Computed values

According to DFT (PBE), HfZnF6 (space group No. 225) has a volume of 16.8 Å3/atom.

According to r2SCAN+rVV10, Cd3Hg (space group No. 166) has a volume of 21.8 Å3/atom.

According to r2SCAN meta-GGA, FeSr3O4Cl (space group No. 129) has a volume of 16.3 Å3/atom.

At the r2SCAN meta-GGA level, PtTi5Sb3 (space group No. 193) shows a volume of 18.1 Å3/atom.

At the r2SCAN+rVV10 level, V2CrI6 (space group No. 12) shows a volume of 32.2 Å3/atom.

According to r2SCAN meta-GGA, InPd2Zr2 (space group No. 136) has a volume of 19.3 Å3/atom.

At the DFT (PBE) level, L12 Fe3Pt (space group Pm-3m) shows a volume of 13.0 Å3/atom. When it is measured, the volume is 12.97 Å³/atom (diffraction).

According to r2SCAN meta-GGA, Pd2LiB2 (space group No. 139) has a volume of 11.4 Å3/atom.

According to r2SCAN meta-GGA, RhCoGe (space group No. 63) has a volume of 13.1 Å3/atom.

According to r2SCAN+rVV10, Gd5Bi3 (space group P63/mcm) has a volume of 29.8 Å3/atom.

According to r2SCAN meta-GGA, LuBi2O4Br (space group P4/mmm) has a volume of 17.1 Å3/atom. As measured, LuBi2O4Br (P4/mmm) has a volume of 16.82 Å³/atom (diffraction).

At the r2SCAN meta-GGA level, Ba2CaReO6 (space group Fm-3m) shows a volume of 14.7 Å3/atom. In experiments on it, the volume is 14.66 Å³/atom (diffraction).